formula; space group; system; method; remark; average volume per atom [Å^3/atom]; experiment
HfWCoSi2; I-4m2; -; PET-OMat-S (machine-learned potential); -; 15.1; -
ordered Ga0.5Al0.5P; P-4m2; -0.75% uniaxial strain parallel to [100]; PBE+D3(BJ); -; 20.3; -
Ba2ZrSnO6; P4/mmm; at 4 GPa; rigid-ion Morse (force field); -; 14.1; -
MoSeTe; P-3m1; -; DFT-LDA; -; 21.7; -
ZrSiO4; Cmmm; at 3 GPa; DFT (PBE); -; 10.4; ZrSiO4 (I41/amd) at ambient pressure: volume = 10.94 Å³/atom (diffraction)
ordered W0.75Mo0.25Se2; Imm2; (001) biaxial strain, ε = -1%; GFN1-xTB (tight binding); -; 18.7; -
ErMn4Sn2; I4/mcm; -; DFT (PBE); -; 17.4; -
Ge2C; I-4m2; -; SevenNet-0 (machine-learned potential); doubtful: it relaxed to a cell whose proportions differ from the given one's by over 8%; 15.1; -
LaLuO3; P3m1; -; MACE-MPA-0 (machine-learned potential); -; 14.7; -
cubic CaZrO3; Pm-3m; at 3 GPa; rigid-ion Morse (force field); -; 13.8; CaZrO3 (Pm-3m) at ambient pressure: volume = 12.99 Å³/atom (diffraction)
TiZn2; Fd-3m; started as Fd-3m; PET-OMat-S (machine-learned potential); -; 15.2; TiZn2 (P63/mmc): volume = 15.19 Å³/atom (diffraction)
SrNi5; P6/mmm; -; DFT (PBEsol); -; 13.9; -
Zr3S; P6322; -; SevenNet-l3i5 (machine-learned potential); doubtful: it relaxed to a cell whose proportions differ from the given one's by over 8%; 21.9; -
EuSrVO4; I4mm; +2% uniaxial strain parallel to [100]; PET-OMat-S (machine-learned potential); -; 13.7; -
Rb2Mn2CoO4; C2/c; -; PBE+U; -; 17.1; -
Sn3P4; P63/m; -; DFT (PBE); -; 30.2; -